DFT results

With LAK, we obtain for Cd2Ge2S3Te in Pmmm a density of states within about 0.2 eV of the Fermi level of 0.091 states/eV per atom.

Calculations on AuGa8Sb (gold gallium antimonide) in C222 with r2SCAN yield a density of states within about 0.2 eV of the Fermi level of 0.297 states/eV per atom.

With BLYP, we obtain for FeCo3 in Cmmm a net magnetic moment of 1.9 μB per atom.

Calculations on NbZr2O6 (niobium zirconium oxide) in I4/mmm ((110) biaxial strain, ε = +2.4%) with PBEsol yield a volume of 11 Å³ per atom.

With PBEsol, we obtain for ordered Fe2As0.5P0.5 in P4mm ((001) biaxial strain, ε = -1.2%) (remark: doubtful) an energy relative to the unstrained cell of 2.887 meV/atom.

Calculations on zinc-blende GaN in F-43m (+1.5% uniaxial strain along [111]) with r2SCAN+D3(BJ) yield a volume of 12 Å³ per atom. Measurements on unstrained GaN (P63mc) find a volume of 11.52 Å³/atom (diffraction).

Calculations on a 2D slab of FeCl2 (iron chloride) with WC yield a density of states within about 0.2 eV of the Fermi level of 0.739 states/eV per atom, a spin polarisation near the Fermi level of -100 %, a mean in-plane Young's modulus of the sheet of 42.19 N/m and a largest spin moment on one atom of 3.569 μB.

With HSE06, we obtain for ordered Mg0.5Cd0.5Se in P3m1 a calculated smallest direct gap of 2.410 eV.

With PBE, we obtain for InGaPAs in Pc (50% unlike-species pairs, P1 ordering) an energy relative to the I212121 order of -6.525 meV/atom.

With rev-vdW-DF2, we obtain for TiWS3Se in P3m1 a density of states within about 0.4 eV of the Fermi level of 0.297 states/eV per atom.

Calculations on YLiSi (yttrium lithium silicide) in P-62m (-3.6% biaxial (0001) strain at constant perpendicular cell length) with PET-OMat-S (machine-learned potential) yield an energy relative to the unstrained cell of 22.55 meV/atom and a mean in-plane stress, positive in tension of -5.350 GPa.

Calculations on ordered LiCl0.5Br0.5 in P3m1 (+2% biaxial (0001) strain at constant perpendicular cell length) with PBEsol (remark: without LO-TO splitting) yield a highest zone-center phonon frequency of 347 cm⁻¹.

With PET-OMat-S (machine-learned potential), we obtain for B2 CoAl in Pm-3m (remark: without LO-TO splitting) a highest zone-center phonon frequency of 326 cm⁻¹.

With LDA, we obtain for a 2D slab of Ga4N3Cl3 (uniaxial strain of +1% parallel to the shortest primitive vector) a transverse strain in the plane of -0.402 %.

Calculations on AuSn2Sb2 (gold tin antimonide) in P-3m1 (pressurized to 2 GPa) with PBE (remark: doubtful) yield a lattice constant c of 25.89 Å.

Calculations on ordered Sn0.375Si0.125Ge0.5 in R3 (+2% biaxial (0001) strain at constant perpendicular cell length) with r2SCAN yield a density of states within about 0.2 eV of the Fermi level of 0.289 states/eV per atom, an energy relative to the unstrained cell of 6.649 meV/atom and a mean in-plane stress, positive in tension of 2.234 GPa.